trigonal Zn$_{6}$S$_{3}$Se$_{2}$Te (P3m1) / SCAN / computed band gap 0.5 eV
CuAu-ordered CuInTe2 (P-4m2) / revPBE / computed band gap 0.0 eV; vs experiment: CuInTe2 (I-42d): band gap = 0.95 eV
Rb2Se5 (P212121), on the lattice of Cs2Se5 / PBEsol+D3(BJ) / computed band gap 1.0 eV
marcasite-type OsP$_{2}$ (Pnnm) / PBEsol0 / computed band gap 2.2 eV; vs experiment: optical gap = 1.2 eV (ceramic, 298 K, diffuse reflectance)
monoclinic TiWO$_{5}$ (Pm), (001) biaxial strain, ε = +1% / r²SCAN+rVV10 / computed band gap 1.7 eV
trigonal Se (P3$_{1}$21) / DFT (LDA) / computed band gap 0.3 eV; vs experiment: band gap = 1.8 eV (grey (trigonal))
CuPt-ordered GaP$_{0.5}$As$_{0.5}$ / hybrid DFT (HSE06) / computed band gap 1.9 eV; vs experiment: GaP0.5As0.5 (alloy, F-43m): band gap = 2.0 eV (300 K)
Ru2PtNi (Cmmm) / DFT (PBE) / computed band gap 0.0 eV